First-principles data

crystal & symmetry & case & functional & VBM depth below vacuum [eV] & experiment \\
\hline
AlCu$_{2}$GaTe$_{4}$ & I$\bar{4}$, tetragonal & (101) surface plane, Cu termination above Te, Cu, Te and Al, from the bulk band edges & HSE06 & 5.2 & - \\
lanthanum(III) molybdate & C2/c, monoclinic & (010) surface plane, 2 O termination above 4 O, from the bulk band edges & r2SCAN & 8.1 & - \\
GeIn$_{4}$Sb$_{2}$Te & I$\bar{4}$2m, tetragonal & (101) surface plane, half a layer of Te termination above In, from the bulk band edges & r2SCAN+rVV10 & 4.9 & - \\
ordered Ge$_{0.4375}$Si$_{0.5625}$ & P1, triclinic & (1$\bar{2}$0) surface plane, Ge$_{3}$Si$_{5}$ termination above Ge$_{4}$Si$_{4}$, from the bulk band edges & HSE06 & 5.2 & - \\
GeP$_{4}$SnZn$_{2}$ & I$\bar{4}$, tetragonal & (110) surface plane, ZnSnP$_{2}$ termination above P, from the bulk band edges & r2SCAN & 5.3 & - \\
Cl$_{2}$Ni$_{3}$O$_{10}$Se$_{4}$ & C2/m, monoclinic & (010) surface plane, 3 O termination above Ni, from the bulk band edges & HSE06 & 7.4 & - \\
SbSe$_{3}$Si & R$\bar{3}$, rhombohedral & (10$\bar{1}$7) surface plane, Se termination above Se (out of SiSe), Si (out of SiSe), SbSe and Se, from the bulk band edges & r2SCAN+rVV10 & 5.1 & - \\
CuIn$_{3}$P$_{2}$Te$_{2}$ & P$\bar{4}$m2, tetragonal & (114) surface plane, CuIn$_{3}$P$_{2}$Te$_{2}$ termination above CuIn$_{3}$P$_{2}$Te$_{2}$, from the bulk band edges & HSE06 & 5.1 & - \\
O$_{6}$ScV$_{2}$ & Cm, monoclinic & (010) surface plane, O6ScV2 termination above O6ScV2, from the bulk band edges & r2SCAN+U & 6.1 & - \\
La3Au3Bi4 & I-43d & (110) surface, ending in LaAu over Bi, from the bulk band edges & r2SCAN+rVV10 & 4.1 & - \\
In$_{3}$Rb$_{2}$ & I4/mmm, tetragonal & (110) surface plane, half a layer of Rb termination above In, from the bulk band edges & r2SCAN & 2.5 & - \\
AlB$_{2}$GaO$_{6}$ & R$\bar{3}$, rhombohedral & (01$\bar{1}$2) surface plane, half a layer of O termination above half a layer of B$_{2}$O$_{2}$, half a layer of O and GaAl, from the bulk band edges & HSE06 & 9.7 & - \\
PS$_{2}$ScSe$_{2}$ & P$\bar{1}$, triclinic & (011) surface plane, Se termination above S, P and Sc, from the bulk band edges & HSE06 & 6.9 & - \\
BaZn2P2 & I4/mmm & (103) surface, ending in Zn over P, from the bulk band edges & HSE06 & 4.0 & BaZn2P2 (I4/mmm): ionisation energy = 4.9 eV (powder, photoelectron yield spectroscopy) \\
CuGaSSe & I2$_{1}$2$_{1}$2$_{1}$, orthorhombic & (110) surface plane, CuGaS$_{2}$ termination above CuGaSe$_{2}$, from the bulk band edges & r2SCAN & 5.2 & - \\
monoclinic indium tantalate & - & (010) surface plane, 2 O termination above In, from the bulk band edges & r2SCAN & 7.2 & - \\